Calculated properties

cubic ordered Mg0.25Zn0.75O (P-43m, #215), uniaxial [001] strain of -3%; rigid-ion Morse (force field); energy difference ΔE with respect to the unstrained lattice 1.176 meV atom⁻¹; uniaxial stress (+ tensile, − compressive) -0.965 GPa
tetragonal As3 Hf2 S1 (P4mm, #99); HSE06; calculated bandgap 0.00 eV
monoclinic ordered In0.25Al0.75As0.5Sb0.5 (Pm, #6); GGA-PBEsol; longitudinal sound speed in the polycrystalline material 4.651 km s⁻¹; shear sound speed (polycrystalline) 2.558 km s⁻¹; Debye temperature from elastic constants 282.6 K
tetragonal C1 Ge4 Si5 (I-4m2, #119), +2.4% shear deformation between [110] and [001]; LAK (remark: doubtful: so small a gap may close between the k-points); calculated bandgap 0.08 eV
orthorhombic ordered Hg0.25Cd0.75Te (Amm2, #38); HSE06; calculated direct band gap 0.996 eV [measured: Hg0.25Cd0.75Te (alloy, F-43m): optical gap 1.15 eV (film, electrodeposited as x = 0.72, annealed at 300 C with Hg loss, optical absorption)]
trigonal I6 K2 Th1 (P-31m, #162); rVV10; bulk modulus B0 9 GPa
tetragonal ordered PdNi2Zn0.5Cd2.5 (I4/mmm, #139), 4.5 GPa; HSE12s; density of states N(E) averaged over approximately EF ± 0.4 eV 0.272 states/eV per atom
SbGa3NAs3 (Pm); MACE-MPA-0 (machine-learned potential) (remark: doubtful: it relaxed to a cell whose proportions differ from the given one's by over 8%); lowest optical-branch frequency at the BZ center (negative for an imaginary mode) 38.43 cm⁻¹
tetragonal Ag3 Ba2 Li1 Y2 (I4mm, #107), uniaxial [001] strain of -0.5%; r²SCAN (remark: without LO-TO splitting); maximum zone-center phonon frequency (no LO-TO splitting) 295 cm⁻¹
hexagonal Mn3Ge, uniaxial [0001] strain of -2.25%; OFR2; calculated bandgap 0.00 eV [measured: unstrained Mn3Ge (phase not stated): band gap 0 eV (a metal, no gap)]
orthorhombic Fe3 Ga1 (Immm, #71), uniaxial [010] strain of -1%; HSE06; density of states N(E) averaged over approximately EF ± 0.2 eV 0.349 states/eV per atom; degree of spin polarisation around EF -34.64 %; largest on-site spin moment 3.131 μB; energy difference ΔE with respect to the unstrained lattice 0.450 meV atom⁻¹; uniaxial stress (+ tensile, − compressive) -1.327 GPa [measured: unstrained Fe3 Ga1 (Fm-3m): ordered moment 1.7 μB (for Fe)]
rhombohedral ordered In0.4Ga0.4Al0.2Sb (R3m, #160); HSE12; calculated direct band gap 0.546 eV
tetragonal ordered InP0.8As0.2 (I-4m2, #119); PET-OMAD-S+D3(BJ) (machine-learned potential); C44 40.56 GPa; ν (Hill average) 0.308; Vickers hardness HV from an empirical formula 4.451 GPa; longitudinal sound speed in the polycrystalline material 4.569 km s⁻¹; shear sound speed (polycrystalline) 2.406 km s⁻¹; Debye temperature from elastic constants 273.2 K
tetragonal In1 Mg2 Y3 (P4/mmm, #123); GGA-PBEsol (remark: without LO-TO splitting); maximum zone-center phonon frequency (no LO-TO splitting) 228 cm⁻¹
cubic Cu2 Si1 (Fm-3m, #225); r²SCAN; a 5.480 Å; D_calc 6.263 g/cc; average nearest-neighbor distance ⟨dNN⟩ 2.373 Å
tetragonal Au2 Ga1 Ni1 (P4/mmm, #123); r²SCAN; lowest optical-branch frequency at the BZ center (negative for an imaginary mode) 52.11 cm⁻¹